We ran EV93 on MoTaC2 in P63/mmc, no. 194 and found that its computed Eg is 0.00 eV.
When K4HgSb2 in R-3m, no. 166 is calculated with AK13, the computed Eg is 2.74 eV.
We ran PBEsol on BaPdSi3 in I4mm, no. 107 and found that its computed Eg is 0.00 eV.
We ran HSE06+D3(BJ) on BS in Fmm2 and found that its computed minimum vertical band gap is 4.255 eV.
We ran r²SCAN+D4 on Te3SeO8 in Ama2, no. 40 (remark: doubtful) and found that its conduction-band effective mass is 1.26 m0.
When Nb4V3Mo2 in P-3m1, no. 164 is calculated with r2SCAN (remark: without LO-TO splitting), the highest-frequency Γ mode without LO–TO splitting is 253 cm⁻¹.
Experiment gives unstrained InGaZnO4 (R-3m) a band gap of 3.27 eV (powder, optical gap). When InGaZnO4 in R3m (+1% biaxial strain in the (0001) plane) is calculated with vdW-DF-C09, the computed Eg is 1.15 eV.
When Ba2AuP in Fm-3m, no. 225 is calculated with PBEsol, the B0 is 44 GPa.
When Ga2AlBP4 in R3m, no. 160 (under biaxial strain of -2.25% in the (11-20) plane, other dimensions fixed) is calculated with HSE12s, the computed Eg is 1.48 eV.
We ran HSE06 on LiMgCuSn in F-43m, no. 216 and found that its E_form is -0.27 eV atom⁻¹.
We ran HSE06 on Sr2STe in R-3m and found that its volume per atom is 32.2 Å^3/atom.
We ran PBEsol on Sn4SSeTe2 in R3m, no. 160 and found that its volume per atom is 27.8 Å^3/atom.
In experiments on MnWO4 (P2/c), the volume is 11.50 Å³/atom (diffraction). When MnWO4 in P-1, no. 2 is calculated with MACE-MPA-0 (machine-learned potential) (remark: not the ground state), the volume per atom is 12.4 Å^3/atom.
We ran r²SCAN+SOC on Ru2Cu2Zn3Cd in Fmmm, no. 69 (under biaxial strain of -1% in the (001) plane) and found that its volume per atom is 13.6 Å^3/atom.
We ran r2SCAN on Hf3ZrV2N6 in P-6m2, no. 187 and found that its density is 10.52 g/cm³, its nearest-neighbor distance averaged over all atoms is 2.185 angstrom, its lattice constant a is 3.035 angstrom, its unit-cell edge length c is 16.08 angstrom and its mean distance between the vanadium site and the 6 closest atoms is 2.140 angstrom.
We ran PBEsol on Sr2TaNbO7 in Cm, no. 8 and found that its static dielectric constant κ is 10.6.